First-principles data

Within GGA-PBEsol, the (101) surface of tetragonal ordered Zr2Ge0.5Si0.5 (#124) (8.3 Å film) is found to have a surface energy γ of 2.13 J m-2.

A neutral hydrogen interstitial defect in hexagonal beryllium oxide (BeO) (#176) (36-atom cell) was studied in r²SCAN, where its net magnetic moment of the simulation cell (spin only) equals 1 Bohr magnetons and its largest on-site spin moment equals 0.374 Bohr magnetons.

Mg8Ag8Zn15Ga (I-4m2) was studied in r²SCAN, where its a-axis lattice constant equals 8.096 Å and its unit cell dimension c equals 15.72 Å.

Substitutional boron on the carbon site (site 2 of 3) in tetragonal NbSi4C5 (#119) (1 in 25) was studied in PET-OMat-S (machine-learned potential), where its substitution energy E_sub equals 1.54 eV.

Within GGA-PBEsol, a neutral ruthenium vacancy defect in orthorhombic LaBiRu2O6 (#44) (30-atom cell) is found to have an average DOS within approximately ±0.4 eV of the Fermi level of 0.537 states/eV per atom, a DOS spin polarization near EF of 2.77 %, a net magnetic moment of the simulation cell (spin only) of 0.157 Bohr magnetons and a largest on-site spin moment of 0.546 Bohr magnetons.

The (110) surface of Mg4ScZn5 (P4/mmm) (6.9 Å film) was studied in AM05 (remark: doubtful: the cells may differ in a second way, such as a distortion that only some of them made, so their differences needn't come from the stated change), where its average DOS within approximately ±0.2 eV of the Fermi level equals 0.567 states/eV per atom.

The (11-20) surface of hexagonal CoPd (#187) (5.3 Å film) was studied in HSE12s, where its largest on-site spin moment equals 2.629 Bohr magnetons.

Te substituting for P (next to 4 In) in In2Ga5P3Sb4 (Cm) (1 in 9) was studied in GGA-PBEsol (remark: doubtful: it includes the strain energy of another functional's geometry), where its substitution energy E_sub equals 0.38 eV.

Within r²SCAN, a neutral tin vacancy defect (13-fold site) in monoclinic Ca2Au3Sn2 (#12) (42-atom cell) is found to have a mean outward displacement of first-shell atoms from the defect site of 0.038 Å and a largest atomic shift in the host crystal of 0.464 Å.

Neutral interstitial palladium in tetragonal Pd2AgSn (#123) (32-atom cell, from the pure elements) was studied in GGA-PBEsol, where its E_f equals 2.86 eV.

V substituting for Hf in Hf2TiS2Se4 (P-3m1) (1 in 8) was studied in r2SCAN+D3(BJ), where its average DOS within approximately ±0.4 eV of the Fermi level equals 0.259 states/eV per atom, its DOS spin polarization near EF equals 26.53 %, its net magnetic moment of the simulation cell (spin only) equals 1.232 Bohr magnetons and its largest on-site spin moment equals 1.511 Bohr magnetons.

Within DFT-LDA, tetragonal ordered CdSe0.5S0.5 (#115) (remark: doubtful: it includes the strain energy of another functional's geometry) is found to have a formation energy referenced to the F-43m phases of CdS and CdSe of 6.145 meV atom⁻¹.

When undoped MoO3 (orthorhombic alpha-MoO3, Pnma) is measured, the band gap is 3.2 eV. Pd substituting for Mo in α-MoO3 (Pnma) (12.5% Pd) was studied in HSE, where its theoretical largest gap near EF equals 1.742 eV, its theoretical HOMO-LUMO gap equals 1.742 eV, its net magnetic moment of the simulation cell (spin only) equals 2 Bohr magnetons and its largest on-site spin moment equals 0.879 Bohr magnetons.

Within r2SCAN+rVV10, the (100) surface of CoPt3 (I4/mmm) (5.7 Å film) is found to have a net magnetic moment μ of 0.78 μ_B/atom.

The (001) surface of orthorhombic Sr3AgIn (#63) (11.3 Å film) was studied in r²SCAN (remark: doubtful), where its average DOS within approximately ±0.2 eV of the Fermi level equals 0.924 states/eV per atom.

Substitutional rhenium on the germanium site in cubic Mn2CoGe (#216) (1 in 8) was studied in GGA-PBEsol (remark: doubtful), where its average DOS within approximately ±0.4 eV of the Fermi level equals 0.755 states/eV per atom, its DOS spin polarization near EF equals 53.48 %, its net magnetic moment of the simulation cell (spin only) equals 26.94 Bohr magnetons and its largest on-site spin moment equals 3.068 Bohr magnetons.

Within GGA-PBEsol, a neutral tantalum vacancy defect (next to 8 Ir and 4 Ta) in orthorhombic Ta3Ir5 (#65) (32-atom cell) is found to have an average DOS within approximately ±0.4 eV of the Fermi level of 0.672 states/eV per atom.

A neutral calcium vacancy defect (site 1 of 2) in tetragonal Ca8Pt5Au (#82) (28-atom cell, from the pure elements) was studied in GGA-PBEsol, where its E_f equals 1.46 eV.

tetragonal WIrRh3Ni3 (#115) was studied in r2SCAN+rVV10, where its volume per atom equals 12.8 Å^3/atom.

Within GGA-PBEsol, substitutional tin on the arsenic site in trigonal BaLaNi2As2 (#164) (1 in 8) is found to have a substitution energy E_sub of 1.56 eV.

Within optB88-vdW, orthorhombic CaPd2Sn (#59) is found to have an average DOS within approximately ±0.4 eV of the Fermi level of 0.425 states/eV per atom.

A neutral W vacancy in WNbS4 (P-6m2) (24-atom cell) was studied in GFN1-xTB (tight binding), where its average DOS within approximately ±0.4 eV of the Fermi level equals 0.742 states/eV per atom.

Substitutional gallium on the silicon site in tetragonal ordered PtCoSi0.5Ge0.5 (#99) (1 in 4) was studied in r²SCAN, where its average DOS within approximately ±0.4 eV of the Fermi level equals 0.511 states/eV per atom, its DOS spin polarization near EF equals -58.82 %, its net magnetic moment of the simulation cell (spin only) equals 7.849 Bohr magnetons and its largest on-site spin moment equals 1.493 Bohr magnetons.

Within SOGGA, a (10-10)-oriented slab of KCoCl3 (about 12 Å thick (on the ordered crystal's own axes), with Na for the outermost K) is found to have an average DOS within approximately ±0.2 eV of the Fermi level of 0.802 states/eV per atom, a DOS spin polarization near EF of -95.40 % and a largest on-site spin moment of 2.429 Bohr magnetons.